Simulation summary

Within r²SCAN+rVV10, Ta3SI7 (P-3m1) is found to have a cell volume per atom of 30.7 Å3/atom.
Within r²SCAN+U, Fe2AlO4 (Imma, #74) is found to have a cell volume per atom of 10.2 Å3/atom.
PdPb5Bi4 (I-4, #82) was studied in PBE, where its cell volume per atom equals 31.7 Å3/atom.
Within PBE, HoVRu5Ge2 (P4/mmm) is found to have a cell volume per atom of 15.8 Å3/atom.
Within PBE, YBe2F7 (Imma) is found to have a cell volume per atom of 26.8 Å3/atom.
Within r2SCAN, Y2IrGe4 (Amm2, #38) is found to have a cell volume per atom of 20.3 Å3/atom.
LaY4Co2 (C2/c, #15) was studied in PBE, where its cell volume per atom equals 25.6 Å3/atom.
Within r2SCAN, Ba3AlAs3 (Cmce, #64) is found to have a cell volume per atom of 32.9 Å3/atom. Measurements on it find a volume of 32.33 Å³/atom (200 K, diffraction).
Mg2CoH5 (magnesium cobalt hydride) (C2/m, #12) was studied in r2SCAN, where its cell volume per atom equals 8.0 Å3/atom.
CaCo4O5 (C2/c, #15) was studied in r²SCAN+U, where its cell volume per atom equals 13.0 Å3/atom.
BaNiSb2O6 (R3, #146) was studied in r²SCAN+U, where its cell volume per atom equals 13.5 Å3/atom.
Within r2SCAN, Cs3Si2O3(OH)5 (Cm) is found to have a cell volume per atom of 15.7 Å3/atom.
Within r2SCAN, AgPaS3 (Cmcm) is found to have a cell volume per atom of 21.4 Å3/atom.
Within r2SCAN, Mg4CoNi3Si4 (Pm) is found to have a cell volume per atom of 14.0 Å3/atom.
Within r2SCAN, MnOs (Pm-3m, #221) (spin-restricted) is found to have a cell volume per atom of 12.5 Å3/atom.
IrOsO4 (I41md, #109) was studied in r2SCAN, where its cell volume per atom equals 10.6 Å3/atom.
LaEuTi2O6 (Imm2, #44) was studied in r2SCAN, where its cell volume per atom equals 12.0 Å3/atom.
Within PBE, Sc2TiCu2Si3 (Cmcm, #63) is found to have a cell volume per atom of 15.6 Å3/atom.
Co2O2(SO4)·3H2O (I41, #80) (spin-restricted) was studied in r²SCAN+rVV10, where its cell volume per atom equals 8.1 Å3/atom.
BPH3F5 (R3m, #160) was studied in r²SCAN+D4, where its cell volume per atom equals 11.0 Å3/atom.
Within r2SCAN, KPd5As3 (Cmcm, #63) is found to have a cell volume per atom of 18.7 Å3/atom.
BaNH (barium imide) (Pnma, #62) was studied in r2SCAN, where its cell volume per atom equals 17.8 Å3/atom.
LuAgSn (P63mc, #186) was studied in r2SCAN, where its cell volume per atom equals 22.8 Å3/atom.
Within r²SCAN+D4, (N2H4)(Se2Br2)2 (P-1, #2) is found to have a cell volume per atom of 21.9 Å3/atom.
MgCr2Te4 (Fd-3m, #227) was studied in r2SCAN, where its cell volume per atom equals 28.1 Å3/atom.
YbCdGe (P-62m, #189) was studied in r2SCAN, where its cell volume per atom equals 22.2 Å3/atom.
Within r2SCAN, FeAlF6 (Fm-3m, #225) is found to have a cell volume per atom of 12.9 Å3/atom.
SiO2 (C2/m) (no spin) was studied in r²SCAN+rVV10, where its cell volume per atom equals 14.1 Å3/atom. Experimentally, SiO2 (P3221) has a volume of 12.58 Å³/atom (298 K, diffraction).
Within r2SCAN, NaTaO2 (P63/mmc) is found to have a cell volume per atom of 10.8 Å3/atom.
Within r²SCAN+rVV10, CsAlSiO4 (C2/m) is found to have a cell volume per atom of 16.1 Å3/atom. As measured, CsAlSiO4 (Pna21) has a volume of 16.22 Å³/atom (diffraction).
Within r²SCAN+rVV10, LuBiSe3 (P21/m, #11) is found to have a cell volume per atom of 28.5 Å3/atom.
KBO2 (potassium metaborate) (R-3c, #167) was studied in r2SCAN, where its cell volume per atom equals 14.2 Å3/atom. When it is measured, the volume is 14.37 Å³/atom (diffraction).